Simulation summary

When Ge2 Si1 Sn1 in P-4m2, no. 115 is calculated with PBEsol (remark: doubtful: differences from other cells or methods may come from unequal k-meshes, smearings or other settings), the second-order elastic constant C44 is 49.17 GPa.

When Co1 Ge6 Ni1 Ru1 in P3m1, no. 156 is calculated with MACE-MPA-0 (machine-learned potential), the second-order elastic constant C44 is 33.91 GPa.

We ran MACE-MPA-0 (machine-learned potential) on Mg2 O6 Si1 Sn1 in R3, no. 146 and found that its second-order elastic constant C44 is 65.48 GPa, its Hill-averaged Poisson ratio is 0.269, its polycrystalline longitudinal sound velocity is 7.566 km s⁻¹, its transverse wave speed c_T in a polycrystalline solid is 4.257 km s⁻¹ and its Debye characteristic temperature from elastic data is 647.0 K.

We ran LDA on rocksalt ScS in Fm-3m, no. 225 and found that its second-order elastic constant C44 is 36.35 GPa, its Hill-averaged Poisson ratio is 0.276, its polycrystalline longitudinal sound velocity is 7.264 km s⁻¹, its transverse wave speed c_T in a polycrystalline solid is 4.041 km s⁻¹ and its Debye characteristic temperature from elastic data is 524.6 K.

When GaAl2As2P in P3m1 is calculated with PET-OMAD-S (machine-learned potential), the second-order elastic constant C44 is 33.40 GPa, the Hill-averaged Poisson ratio is 0.272, the empirically predicted hardness H_V is 5.759 GPa, the polycrystalline longitudinal sound velocity is 5.636 km s⁻¹, the transverse wave speed c_T in a polycrystalline solid is 3.154 km s⁻¹ and the Debye characteristic temperature from elastic data is 373.1 K.

We ran PBE on Pd and found that its second-order elastic constant C44 is 69.49 GPa, its Hill-averaged Poisson ratio is 0.374, its polycrystalline longitudinal sound velocity is 4.494 km s⁻¹, its transverse wave speed c_T in a polycrystalline solid is 2.018 km s⁻¹ and its Debye characteristic temperature from elastic data is 272.0 K. In experiments on it, the C44 is 71.73 GPa (single crystal, 300 K), the Poisson's ratio is 0.39 (polycrystal, 295 K), the longitudinal speed of sound is 4.599 km/s (298 K, quasi-isotropic), the transverse speed of sound is 1900 m/s (fcc) and the Debye temperature is 270 K (resistivity, high-temperature value, from about a third of theta to theta).

When Co1 Ge2 Hf1 Si2 in R3m, no. 160 is calculated with MACE-MPA-0 (machine-learned potential), the second-order elastic constant C44 is 82.74 GPa, the Hill-averaged Poisson ratio is 0.299, the polycrystalline longitudinal sound velocity is 5.085 km s⁻¹, the transverse wave speed c_T in a polycrystalline solid is 2.723 km s⁻¹ and the Debye characteristic temperature from elastic data is 357.4 K.

When SrSi2 in I4/mmm is calculated with r2SCAN, the second-order elastic constant C44 is -10.73 GPa.

When Ni1 Si2 Ti1 in P4/mmm, no. 123 is calculated with MACE-MPA-0 (machine-learned potential), the second-order elastic constant C44 is 69.78 GPa and the Hill-averaged Poisson ratio is 0.344.

When Ag1 Br1 Se1 Sr1 in P4/nmm, no. 129 is calculated with PET-MAD-S 1.6 (machine-learned potential), the second-order elastic constant C44 is 11.96 GPa, the Hill-averaged Poisson ratio is 0.336, the polycrystalline longitudinal sound velocity is 3.105 km s⁻¹, the transverse wave speed c_T in a polycrystalline solid is 1.542 km s⁻¹ and the Debye characteristic temperature from elastic data is 173.5 K.

We ran PBE on Bi4As in I4/mmm and found that its second-order elastic constant C44 is 14.11 GPa.

We ran PET-MAD-S 1.6 (machine-learned potential) on Al5 As2 P1 Sb2 in R3m, no. 160 and found that its second-order elastic constant C44 is 31.67 GPa, its Hill-averaged Poisson ratio is 0.264, its empirically predicted hardness H_V is 5.199 GPa, its polycrystalline longitudinal sound velocity is 5.368 km s⁻¹, its transverse wave speed c_T in a polycrystalline solid is 3.041 km s⁻¹ and its Debye characteristic temperature from elastic data is 344.6 K.

We ran PET-OMat-S (machine-learned potential) on Ca1 Nd1 O5 V2 in P4/mmm, no. 123 and found that its second-order elastic constant C44 is 28.34 GPa, its Hill-averaged Poisson ratio is 0.364, its polycrystalline longitudinal sound velocity is 5.901 km s⁻¹, its transverse wave speed c_T in a polycrystalline solid is 2.726 km s⁻¹ and its Debye characteristic temperature from elastic data is 388.5 K.

We ran PET-OMat-S (machine-learned potential) on La1 Mg2 Pt9 in R-3m, no. 166 and found that its second-order elastic constant C44 is 12.08 GPa and its Hill-averaged Poisson ratio is 0.412.

We ran PET-OMat-S (machine-learned potential) on Co1 Fe1 Ni2 in P-3m1, no. 164 and found that its second-order elastic constant C44 is 72.73 GPa, its Hill-averaged Poisson ratio is 0.294, its polycrystalline longitudinal sound velocity is 5.702 km s⁻¹, its transverse wave speed c_T in a polycrystalline solid is 3.081 km s⁻¹ and its Debye characteristic temperature from elastic data is 460.5 K.

We ran r2SCAN+rVV10 on TaB2 in P63/mmc and found that its second-order elastic constant C44 is 267.0 GPa, its Hill-averaged Poisson ratio is 0.174, its polycrystalline longitudinal sound velocity is 7.380 km s⁻¹, its transverse wave speed c_T in a polycrystalline solid is 4.639 km s⁻¹ and its Debye characteristic temperature from elastic data is 713.0 K. When TaB2 (P6/mmm) is measured, the Debye temperature is 452 K (calorimetric, low-temperature heat capacity).